With RPA@r²SCAN, we obtain for Li3PO4 in I-42m (remark: doubtful: it includes the strain energy of another functional's geometry) an energy of formation of -2.59 eV per atom. When Li3PO4 (orthorhombic) is measured, the formation enthalpy is -2.71 eV/atom.
Calculations on the magnesium zinc oxide Mg2ZnO3 in P21/m with LAK yield a mean electron mass of 0.35 electron masses.
Calculations on the lanthanum molybdenum oxide La6MoO12 in R-3 with r2SCAN meta-GGA yield an energy of formation of -3.44 eV per atom.
Calculations on the iron cobalt silicide Fe3CoSi4 in R3 with PET-OMat-S (machine-learned potential) yield a volume of 11.0 Å³ per atom.
With HSE12s, we obtain for the thallium lithium manganese hydride Tl2LiMnH6 in P-3m1 a net moment of 0.20 μB per atom.
Calculations on HfTiZrS3Se3 in R3 with SCAN0 yield a calculated band gap of 1.89 eV.
With PET-OMat-S (machine-learned potential), we obtain for the niobium chromium germanide NbCr6Ge6 in P6/mmm an energy of formation of -0.09 eV per atom.
With vdW-DF2, we obtain for the Mn-Nb-Co compound MnNbCo4 in F-43m a volume of 13.1 Å³ per atom.
Calculations on lithium aluminum selenide (LiAlSe2) in I-42d with HSE06 hybrid DFT yield an energy of formation of -1.25 eV per atom.
With r²SCAN+rVV10, we obtain for the scandium iron oxide ScFeO3 in P4mm a largest spin moment on one atom of 3.923 μB and a median energy of the optical transitions of 5.906 eV. In the lab, ScFeO3 (R3c) shows an ordered moment of 3.71 μB (for Fe, 5 K, neutron powder diffraction).
Calculations on cadmium diarsenide (CdAs2) in Pna21 with r2SCAN meta-GGA yield a calculated band gap of 1.19 eV. In the lab, CdAs2 (I4122) shows a band gap of 1.0 eV (approximate value, crystalline).
With PET-OMat-S (machine-learned potential), we obtain for the lutetium nickel carbide LuNiC2 in P4/nmm an energy of formation of -0.32 eV per atom.
With MACE-MPA-0 (machine-learned potential), we obtain for the Ni-Cu compound NiCu6 in Fmmm a volume of 11.9 Å³ per atom.
With r2SCAN meta-GGA, we obtain for the yttrium scandium thallium selenide YScTl2Se4 in P2/m a lattice constant a of 7.046 Å, a lattice constant b of 4.069 Å, a lattice constant c of 8.074 Å, a density of 6.435 g/cm³, a mean distance to the nearest neighbour of 2.907 Å and a β of the conventional cell of 106.9 °.
With WC, we obtain for B2 cesium bromide a mean electron mass of 0.31 electron masses.
With PBEsol+D3(BJ), we obtain for the cesium rubidium hydride CsRbH2 in P4/mmm a hole mass (harmonic mean over directions) of 0.383 m_e, a shear modulus (Hill average) of 13.76 GPa, a Young's modulus (Hill average) of 32.79 GPa, an elastic constant C11 of 56.85 GPa and an elastic constant C12 of -2.11 GPa.
With SCAN+rVV10, we obtain for Fr2PdF6 in Fm-3m a volume of 20.5 Å³ per atom.
With mBJ, we obtain for A-type Y2O3 in P-3m1 (-2.4% uniaxial strain along [1-100]) a hole mass (harmonic mean over directions) of 1.193 m_e.
Calculations on the Ir-Ru-Ni compound Ir4Ru5Ni in P4/mmm with SevenNet-0 (machine-learned potential) yield a lowest optical phonon at the zone centre (negative if imaginary) of -70.30 cm⁻¹.
With r²SCAN+D3(BJ), we obtain for C18H14O2Se2 in P-1 (+1.5% biaxial strain in the (010) plane) a volume of 10.9 Å³ per atom.
With PET-OMat-S (machine-learned potential), we obtain for Y8AsP3Sb4 in I4/mmm a shear modulus (Hill average) of 41.01 GPa, a Young's modulus (Hill average) of 102.5 GPa, an elastic constant C11 of 120.2 GPa, an elastic constant C12 of 61.52 GPa, an elastic constant C13 of 21.67 GPa and an elastic constant C33 of 162.2 GPa.
Calculations on Mn2IrCo2PdGa2 in P-4m2 (+2.4% biaxial strain in the (001) plane, other dimensions held) with PET-OMat-S (machine-learned potential) yield an energy relative to the unstrained cell of 15.63 meV/atom and a mean in-plane stress, positive in tension of 7.464 GPa.
With HSE06+D3, we obtain for C4H6N2S2Pb in Pmmn a calculated smallest direct gap of 4.255 eV.
Calculations on In4NAs3 in P3m1 with DFT (PBEsol) yield a density of states within about 0.2 eV of the Fermi level of 0.100 states/eV per atom, a shear modulus (Hill average) of 23.55 GPa, a Young's modulus (Hill average) of 62.83 GPa, an elastic constant C11 of 90.85 GPa, an elastic constant C12 of 49.13 GPa and an elastic constant C13 of 41.64 GPa.
With PET-OMat-S (machine-learned potential), we obtain for the Ba-In compound Ba5In in P4/mmm (+2% uniaxial strain along [100]) an energy relative to the unstrained cell of 1.223 meV/atom and a uniaxial stress, positive in tension of 0.342 GPa.
With HSE06+BSE, we obtain for LuHI2 in P63/mmc (+1.6% uniaxial strain along [11-20], other dimensions held) a refractive index at 589 nm with excitons of 2.576.
With DFT (PBEsol), we obtain for Ti2Ni4InGa in P4/mmm a bulk modulus of 167 GPa.
Calculations on Li2TlGaSe2Te2 in P1 with PET-OMAD-S (machine-learned potential) yield a bulk modulus of 28 GPa.
With PET-OMat-S (machine-learned potential), we obtain for the platinum telluride Pt3Te2 in R32 (+0.75% biaxial strain in the (11-20) plane) a volume of 21.9 Å³ per atom.
Calculations on the zinc tin phosphide ZnSnP14 in Pnma (+3% uniaxial strain along [010]) with r²SCAN0 yield a calculated band gap of 2.66 eV. Measurements on unstrained ZnSnP14 (Pnma) find a band gap of 1.6 eV.
With r2SCAN meta-GGA, we obtain for the cobalt titanium rhodium selenide CoTiRhSe4 in Cm a lattice constant a of 13.24 Å, a lattice constant b of 3.650 Å, a lattice constant c of 6.089 Å, a density of 6.658 g/cm³, a mean distance to the nearest neighbour of 2.463 Å and a β of the conventional cell of 117.0 °.
With DFT (PBEsol), we obtain for the aluminum bismuth oxide AlBiO3 in P-3m1 a hole mass (harmonic mean over directions) of 1.361 m_e.